cristobalite-type phosphorus oxynitride (space group I2_12_12_1) by HSE06 -> calculated band gap 6.7 eV
Li2CuVS4 (space group P222) by HSE06 -> calculated band gap 2.0 eV
CdSc2O4 (space group Cmcm) by DD-r2SCANH with spin-orbit coupling -> calculated band gap 5.6 eV
tetragonal LaLuO5S2Ti2 (space group I4mm) by HSE06 -> calculated band gap 1.9 eV
monoclinic RuSeSi (space group P2_1/c) by HSE06 -> calculated band gap 1.0 eV
hexagonal GaK3O3 (space group P6_3/m) by HSE06 -> calculated band gap 3.7 eV
hexagonal IrO9Ta3 (space group P6_3) by r2SCANh -> calculated band gap 2.8 eV
monoclinic AlLu2O7P (space group Cm) by HSE06 -> calculated band gap 6.3 eV
rhombohedral B2O6RhSc (space group R-3) by HSE06 -> calculated band gap 3.7 eV
orthorhombic ordered KGeTa0.5Nb0.5O5 (space group Pna2_1), start: r²SCAN by GW (G₀W₀@r2SCAN) -> calculated band gap 6.1 eV
cubic magnesium silicide by r2SCAN -> calculated band gap 0.4 eV [experimental value: band gap = 0.77 eV (antifluorite, 0 K)]
monoclinic Cd3GeLi2SSe2Te3 (space group Cm) by G0W0 with spin-orbit coupling -> calculated band gap 1.9 eV
cubic Au3NbTe4 (space group P-43m) by HSE06 -> calculated band gap 1.6 eV
claudetite I (arsenic(III) oxide) by r2SCAN+D4 -> calculated band gap 4.3 eV [experimental value: band gap = 4.0 eV (monoclinic)]
InGa3N4 (space group Cm) by HSE06 -> calculated band gap 2.2 eV [experimental value: InGa3N4 (alloy, P63mc): band gap = 2.55 eV (film, 105 nm, 295 K, optical transmission)]
cubic CoIrSb6 (space group Pn-3) by r2SCAN -> calculated band gap 0.1 eV